Calculated properties

Task: estimate the r2SCAN meta-GGA result for BiHgPt2 (P-6m2).
Answer: net magnetic moment μ 0.00 μB per atom

Task: estimate the r2SCAN+rVV10, under hydrostatic pressure result for NbLuN2 (P6_3/mmc).
Answer: hydrostatic bulk modulus 266 GPa

Task: estimate the at 0 K, r2SCAN result for CsGeF3 (R3m).
Answer: largest component of the clamped Pockels tensor 2.65 pm/V, maximum clamped electro-optic figure of merit n³r 10.2 pm/V and best-direction ratio of clamped n³r to the dielectric constant along the field 0.94 pm/V

Q: What does r2SCAN+rVV10 give for NaBr2 (I4/mmm)?
A: The minimum plasma frequency over polarization directions is 0.22 eV, the solar absorption efficiency of a flat surface is 63 %, the plasmonic quality factor −ε_1/ε_2 at 633 nm is 10.17, the R(633 nm) is 37 % and the VLT of a 10 nm film is 96 %.

Q: What does r2SCAN+rVV10 give for SnSi (F-43m)?
A: The calculated Kane energy E_P of the lowest direct interband transition is 17.86 eV.

Task: estimate the r2SCAN meta-GGA result for TiVB2P (P3m1).
Answer: ρ_calc 4.84 g/cc, formation energy with respect to competing phases 46 meV/atom, cohesive energy E_c 6.02 eV atom⁻¹ and density of states at the Fermi energy 0.18 per eV per atom

Task: estimate the r2SCAN meta-GGA result for Cu2Ca2K3 (P-6m2).
Answer: ρ_calc 1.77 g/cc, formation energy with respect to competing phases 44 meV/atom, cohesive energy E_c 2.09 eV atom⁻¹ and density of states at the Fermi energy 0.61 per eV per atom

Q: What does r2SCAN meta-GGA give for LiHSe (Ama2)?
A: The volume per atom is 18.4 A^3/atom.

Task: estimate the r2SCAN meta-GGA result for Al2Ga2Na (P4/nmm).
Answer: volume per atom 19.8 A^3/atom

Task: estimate the r2SCAN meta-GGA result for hexagonal Na3Sb.
Answer: E_f -0.58 eV atom⁻¹
In experiments on Na3Sb (P63/mmc), the formation enthalpy is -197.6 kJ/mol.

Task: estimate the r2SCAN meta-GGA result for SnBa2SbO6 (Fm-3m).
Answer: E_f -2.31 eV atom⁻¹

Q: What does GW (G0W0@r2SCAN) give for CuPt-ordered Ga2AsP (start: r²SCAN)?
A: The calculated band-gap energy is 2.04 eV.
When Ga2AsP (alloy, F-43m) is measured, the band gap is 2.0 eV (300 K).